Computed values

| crystal | space group | system | theory | result | experiment |
|---|---|---|---|---|---|
| orthorhombic B1 P1 S4 | I222 | - | rev-vdW-DF2 | mean atomic volume 22 Å³/atom | volume = 22.15 Å³/atom (diffraction) |
| ScNiCoIn | F-43m | on the lattice of ScIrCoIn | WC | net magnetic moment μ 0.2 μB per atom | - |
| hexagonal At2 H1 Sc1 | P63/mmc | - | rVV10 | mean atomic volume 26 Å³/atom | - |
| monoclinic ordered ZrS1.5Se0.5 | Pm | - | rVV10 | bulk modulus K 37 GPa | - |